First-principles data

Compound & Space group & System & measured & Functional & Result \\
\hline
WMn2Ge & P4/mmm & +2.25% biaxial strain in the (001) plane, other dimensions held & - & PBEsol & density of states within about 0.2 eV of the Fermi energy 0.483 states/eV per atom; average v$_{F}$ 3.182 10⁵ m/s; energy relative to the unstrained structure 22.27 meV per atom; average in-plane stress (tensile positive) 12.27 GPa \\
SnBiTe$_{3}$ & P2$_{1}$/m & - & - & r²SCAN & density of states within about 0.2 eV of the Fermi energy 0.411 states/eV per atom \\
B2 HfRu & Pm$\bar{3}$m & uniaxial [111] strain of +3% & - & LAK & density of states within about 0.2 eV of the Fermi energy 0.155 states/eV per atom; average v$_{F}$ 7.259 10⁵ m/s; energy relative to the unstrained structure 10.44 meV per atom; σ$_{uniaxial}$ (tensile > 0) 6.355 GPa \\
WGeO$_{4}$ & P4/mmm & at a pressure of 6 GPa & - & LAK & density of states within about 0.2 eV of the Fermi energy 0.559 states/eV per atom \\
B2 TiNi & Pm-3m & - & - & MS0 & density of states within about 0.2 eV of the Fermi energy 1.155 states/eV per atom; average v$_{F}$ 3.692 10⁵ m/s \\
Hf$_{4}$AlCN$_{4}$ & I4mm & - & - & r²SCAN & density of states within about 0.2 eV of the Fermi energy 0.196 states/eV per atom \\
nickel (Ni) & Fm$\bar{3}$m & uniaxial [111] strain of +1.5% & unstrained Ni (Fm-3m): ordered moment = 0.62 μB (for Ni, neutron scattering) & vdW-DF-cx & density of states within about 0.2 eV of the Fermi energy 1.712 states/eV per atom; average v$_{F}$ 2.792 10⁵ m/s; spin polarization near E$_{F}$ -80.05 %; largest single-site spin moment (m$_{max}$) 0.623 Bohr magnetons; energy relative to the unstrained structure 3.079 meV per atom; σ$_{uniaxial}$ (tensile > 0) 5.926 GPa \\
LuIrAl & P$\bar{6}$2m & - & - & PBEsol & density of states within about 0.2 eV of the Fermi energy 0.632 states/eV per atom \\